crystal & symmetry & lab value & method & cell volume per atom [A^3/atom] \\
\hline
Ruddlesden-Popper Ba$_{2}$ZrO$_{4}$ & I4/mmm, #139 & volume 17.16 Å³/atom (diffraction) & MACE-MPA-0 (machine-learned potential) & 17.6 \\